| crystal | space group | case | experimental value | functional | remark | atomic volume [Å³ per atom] |
|---|---|---|---|---|---|---|
| bcc Na | - | biaxial ε<sub>∥</sub> = -0.75%, (111) plane | unstrained Na (Im-3m): volume = 37.71 Å³/atom (5 K, diffraction) | r2SCAN+D3(BJ)-ATM | doubtful: the k-mesh, or the interpolation on it, may be too coarse | 36.0 |
| BaSi | #63 | - | volume = 30.97 Å³/atom (diffraction) | MS-B86bl | - | 31.9 |
| LuKSe<sub>2</sub> | #164 | biaxial ε<sub>∥</sub> = +1%, (10-10) plane | - | r2SCAN+D3(BJ)-ATM+SOC | - | 28.1 |
| Ni<sub>2</sub>TaSi<sub>3</sub> | #115 | - | - | r2SCAN+rVV10 | - | 14.1 |
| ordered Li<sub>3</sub>Sb<sub>0.5</sub>As<sub>0.5</sub> | #164 | superlattice period 2 + 2 | - | DFT (r2SCAN) | - | 18.0 |
| CrTi<sub>5</sub>Se<sub>6</sub> | #162 | - | - | MACE-MPA-0 (machine-learned potential) | - | 17.5 |
| CdKSbBr<sub>5</sub>Cl | #1 | - | - | DFT (r2SCAN) | - | 35.0 |
| Cs2MgICl3 | Immm | - | - | hybrid DFT (HSE06) | - | 36.6 |
| chalcostibite CuSbS<sub>2</sub> | - | - | volume = 20.69 Å³/atom (diffraction) | DFT (PBEsol) | - | 20.0 |
| GaAuS<sub>2</sub> | #121 | - | - | SevenNet-l3i5 (machine-learned potential) | - | 24.8 |
| ilmenite-type ZnGeO<sub>3</sub> | - | biaxial ε<sub>∥</sub> = -1.2%, (0001) plane | - | DFT (r2SCAN) | - | 9.7 |
| ordered ScAs<sub>0.75</sub>Sb<sub>0.25</sub> | #65 | - | - | DFT (PBEsol) | - | 21.0 |
| IrNbMoTi | #216 | - | - | DFT (r2SCAN) | - | 15.6 |
| Ge<sub>2</sub>BiInTe<sub>5</sub> | #8 | - | - | hybrid DFT (HSE06) | - | 32.9 |
| PtTiS<sub>3</sub>Se | #156 | - | - | DFT (LDA) | - | 18.3 |
| BiPd<sub>4</sub>Ni | #12 | - | - | hybrid DFT (HSE06) | - | 15.7 |
| MgAuAgIn | F-43m | - | - | DFT (PBEsol) | - | 18.2 |
| Mo<sub>4</sub>RuNb | #35 | - | - | DFT (r2SCAN) | - | 15.7 |
| MoSi2-type AlAu<sub>2</sub> | #139 | - | - | r2SCAN+SOC | - | 16.3 |
| ordered PbS<sub>0.25</sub>Te<sub>0.75</sub> | #12 | - | - | DFT (PBEsol) | - | 31.3 |
| SnGaSb | #164 | - | - | DFT (PBEsol) | - | 30.9 |
| Rh<sub>4</sub>Ta<sub>3</sub>Hf | #8 | - | - | DFT (PBEsol) | - | 15.9 |
| ZnSiAs<sub>2</sub> | #160 | - | - | DFT (PBEsol) | - | 21.6 |
| CdCaAsH | #186 | uniaxial strain ε = +1% along [11-20] | - | optB88-vdW | - | 20.8 |
| ordered Sc<sub>0.75</sub>In<sub>0.25</sub>N | #139 | - | - | PET-OMAD-S (machine-learned potential) | - | 11.5 |
| L12 TiIr3 | Pm-3m | - | volume = 14.36 Å³/atom (diffraction) | HISS+SOC | - | 14.0 |
| Lu<sub>2</sub>Ba<sub>2</sub>O<sub>5</sub> | #123 | pressurized to 4 GPa | - | r2SCAN+SOC | - | 16.5 |
| MoPt | Pmma | -1% uniaxial strain along [001] | - | hybrid DFT (HSE06) | - | 14.8 |
| PtRu<sub>2</sub>Sc<sub>3</sub> | #65 | - | - | DFT (r2SCAN) | - | 16.6 |
| VAlGaInAs<sub>4</sub> | #6 | uniaxial strain ε = +2.4% along [100] | - | optB86b-vdW | - | 24.8 |
| AuSnSb | F-43m | - | - | PET-OMat-S (machine-learned potential) | - | 26.8 |
| Mg2ZnHgS4 | P-42m | - | - | DFT (PBEsol) | - | 22.3 |